[PBEsol+SOC] Ag2NiGeS4 (I-4): magnetic moment = 0.2 Bohr magnetons per atom
[PBEsol+SOC] Sr₈Co₃Ru (Pm3̄m, No. 221) (remark: doubtful): magnetic moment = 0.2 Bohr magnetons per atom
[DFT-PBEsol] LaGdY₂Bi₂ (C2/m, No. 12): magnetic moment = 1.3 Bohr magnetons per atom
[BEEF-vdW] TiPd₅Si₄ (P4/mmm, No. 123), fixed TiRu₅Si₄ cell: magnetic moment = 0.1 Bohr magnetons per atom
[DFT-PBEsol] VMoWS₄ (Cm, No. 8) (remark: not the ground state): magnetic moment = 0.2 Bohr magnetons per atom
[mBEEF] CoPdCu₂In (P3m1, No. 156) (remark: not the ground state): magnetic moment = 0.4 Bohr magnetons per atom
[DFT-PBEsol] L10 CoPt (P4/mmm), +2.4% uniaxial strain along [110], other dimensions held: magnetic moment = 1.1 Bohr magnetons per atom; vs lab value: unstrained CoPt (P4/mmm): net moment = 1.2 μB/atom
[DFT-PBEsol] MnBeZn₂O₄ (I4̄2m, No. 121), under uniaxial strain of -2.4% in the [110] direction: magnetic moment = 0.6 Bohr magnetons per atom
[DFT-HSE06] VNi₂ (Cmcm, No. 63): magnetic moment = 0.4 Bohr magnetons per atom
[SOGGA] MgV₂S₄ (C2/m, No. 12), fixed MgV₂Se₄ cell: magnetic moment = 0.0 Bohr magnetons per atom
[DFT-PBEsol] PbSc₂RuO₆ (R3, No. 146), biaxial ε_∥ = +2%, (0001) plane: magnetic moment = 0.2 Bohr magnetons per atom
[DFT-r2SCAN] Sr₂Mn₄PbGe₃ (Amm2, No. 38) (remark: doubtful: it relaxed to a cell whose proportions differ from the given one's by over 8%): magnetic moment = 1.6 Bohr magnetons per atom
[vdW-DF2] Sc₃VO₄Br₄ (Fmm2, No. 42), 1.5 GPa: magnetic moment = 0.2 Bohr magnetons per atom
[MVS] CsNaMoCl₆ (P312, No. 149): magnetic moment = 0.2 Bohr magnetons per atom
[DFT-r2SCAN] Rb₂MoOBr₅ (I4mm, No. 107): magnetic moment = 0.1 Bohr magnetons per atom
[DFT-PBEsol] Fe2Pd3Au (P4/mmm): magnetic moment = 1.1 Bohr magnetons per atom
[DFT (LDA)] rhombohedral BiFeO3 (R3c), +2% biaxial strain in the (10-10) plane, other dimensions held: magnetic moment = 0.0 Bohr magnetons per atom; vs lab value: BiFeO3 (perovskite): saturation moment per atom = 0.01 μB (in a saturating field, 5 K, weak ferromagnetism of canted antiferromagnet, epitaxial film, SQUID magnetometry)
[N12] CrHfAs₂ (P3̄m1, No. 164), biaxial ε_∥ = -1%, (0001) plane: magnetic moment = 0.0 Bohr magnetons per atom
[DFT-HSE06] Pr₂CuNi₃B₄ (C222, No. 21): magnetic moment = 0.6 Bohr magnetons per atom
[OFR2] CrMn₂Ni (Fm3̄m, No. 225) (remark: doubtful): magnetic moment = 1.2 Bohr magnetons per atom
[DFT-r2SCAN] MnPtO₄ (P1̄, No. 2): magnetic moment = 0.0 Bohr magnetons per atom
[vdW-DF-cx] TiCo2Ge (Fm-3m), +2% biaxial strain in the (110) plane: magnetic moment = 0.4 Bohr magnetons per atom; vs lab value: unstrained TiCo2Ge (L2_1, Fm-3m): saturation moment per atom = 0.485 μB
[optB88-vdW] Mg2VO3 (Immm): magnetic moment = 0.0 Bohr magnetons per atom
[LC-ωPBE] Sr2CoZnO2Se2 (P3m1), -1.5% uniaxial strain along [11-20], other dimensions held (remark: not the ground state): magnetic moment = 0.4 Bohr magnetons per atom